Within r2SCAN+rVV10, CuIn3Se5 [P1] is found to have an E_f of -0.61 eV atom⁻¹. Within DFT-r2SCAN, the (110) face of LiO₈Sb₃ [C2/c] is found to have an IP of 7.67 eV. Within DFT-r2SCAN, GdLi₃Sb₂ [P3̄m1] is found to have a shear modulus of 36 GPa and a Young's modulus (Y) of 85 GPa. Within DFT-PBEsol, CdHg₄Se₅ [I4̄m2] is found to have an E_f of -0.28 eV atom⁻¹. AsBeCa₂P [Cmc2₁] was studied in r2SCAN+rVV10, where its incompressibility equals 51 GPa. Within DFT-r2SCAN, Ba3MoN3 [P63/m] is found to have a calculated energy gap of 0.00 eV. Mo₃Te₄ [R3̄] was studied in r2SCAN+rVV10, where its cell volume per atom equals 25.6 Å^3/atom. When it is measured, the volume is 24.94 Å³/atom (293 K, diffraction). Na2SnSe3 [Cc] was studied in r2SCAN+rVV10, where its E_f equals -0.90 eV atom⁻¹. Ca₄Sb₂Te [I4̄2d] was studied in DFT-HSE06, where its calculated energy gap equals 1.87 eV. Within r2SCAN+rVV10, SrMg2As2 [P-3m1] is found to have a net magnetic moment μ of 0.00 μ_B/atom. Fe4Al3Ge [P4/mmm] was studied in DFT-r2SCAN, where its cell volume per atom equals 12.3 Å^3/atom. A V_O× center in Ba₃Ga₃NbSi₂O₁₄ (BNGS) [P321] was studied in DFT-HSE06, where its M_tot(with vacancy) − M_tot(pristine) equals 0.00 μB. Within DFT-HSE06, Ca₂O₄Zr [Pbam] (remark: without LO-TO splitting) is found to have a highest phonon wavenumber at q = 0 (without LO–TO splitting) of 661 1/cm. hexagonal Fe₃Ge was studied in DFT-r2SCAN, where its lowest formation energy of an AB + BA antisite defect pair equals 1.65 eV. AgAsCu₂Te₄ [I4̄2m] was studied in r2SCANh, where its E_f equals -0.09 eV atom⁻¹. Within r2SCAN+rVV10, Bi₂₄RuS₄₈Sb₇ [P1] is found to have a cell volume per atom of 26.1 Å^3/atom. N₆UY₅ [C2/m] was studied in DFT-r2SCAN, where its surface energy of the most stable facet and termination equals 1.17 J m-2 and its work function of the most stable termination of the lowest-energy surface equals 2.10 eV. Ba2HoBiO6 [Fm-3m] was studied in DFT-HSE06 (remark: 4f levels left out), where its calculated direct band gap equals 3.71 eV. Within DFT-r2SCAN, Ca₆InIr₂ [Immm] is found to have a cell volume per atom of 28.2 Å^3/atom. Li2GeOS2 [Cmc21] was studied in DFT-r2SCAN, where its cell volume per atom equals 17.0 Å^3/atom. Within DFT-HSE06, Sc16Ge15VO56 [R-3m] is found to have a calculated energy gap of 3.52 eV. A V_Co× center in Al₂Co₃Si [P3̄m1] (cobalt chemical potential at its upper limit) was studied in DFT-r2SCAN, where its formation energy E_f equals 1.00 eV. The (111) face of fcc copper was studied in the study of adsorption in HSE06+D4 (starting from r2SCAN+rVV10's structures), where its adsorption energy ΔE_H calculated with HSE06+D4 equals -0.35 eV, its adsorption energy ΔE_Cl calculated with HSE06+D4 equals -1.36 eV and its ΔE_H* − ΔE_Cl* at the HSE06-D4 level equals 1.01 eV. Pb7CdTi12O32 [Cm] was studied in HSE06+D3, where its calculated energy gap equals 2.89 eV. B20 cobalt monogermanide [P2₁3] was studied in a learned potential, on slabs that it relaxed and DFT didn't, where its Wulff-averaged surface energy from slabs optimized by a machine learning interatomic potential without DFT relaxation equals 1.71 J m-2, its fractional contribution of the dominant facet family to the Wulff surface area, using MLFF-relaxed rather than DFT-relaxed slabs equals 61 %, its flatness of the equilibrium crystal shape from slabs relaxed with a machine-learning potential rather than DFT equals 1, its elongation of the Wulff polyhedron based on surface slabs relaxed by a machine-learned force field instead of DFT equals 1 and its Wulff shape sphericity (MLIP-relaxed slabs, no DFT relaxation) equals 0.96. The (010) face of Ca₂Ga₃Pd₄ [Cmce] was studied in DFT-r2SCAN, where its specific surface energy equals 1.09 J m-2. Within DFT-r2SCAN, HfPb₃Pt₁₂ [P4/mmm] is found to have a volumetric mass density of 19.29 g/cm3, an energy above the convex hull of competing phases of 42 meV atom⁻¹, a cohesive energy of 5.58 eV atom⁻¹ and a DOS at EF of 0.25 per eV per atom. Within derived from HSE06, and from the study of doping limits (r2SCAN+rVV10, against HSE06's band edges), CdIn₄Sb₄Se [R3m] is found to have a Fermi energy range ΔEF between the two doping limits of 0.86 eV. Within DFT-r2SCAN, interstitial B in HfZr5N5 [C2/m] is found to have an Eb of one added B atom of 1.51 eV, a partial atomic volume of a single added B atom of 4.5 Å³ and a change in total magnetization of the cell upon insertion of one B atom of 0.00 μB. Within DFT-r2SCAN, Ba2MnGe2O7 [P-421m] is found to have a shear modulus of 31 GPa and a Young's modulus (Y) of 83 GPa. Within r2SCAN+rVV10, the (110) face of BRh₃Sc [Pm3̄m] is found to have a specific surface energy of 2.59 J m-2. The (010) face of GaGeHf [Cmcm] was studied in DFT-r2SCAN, where its adsorption energy of the undissociated H₂ molecule with the r²SCAN meta-GGA equals -0.29 eV.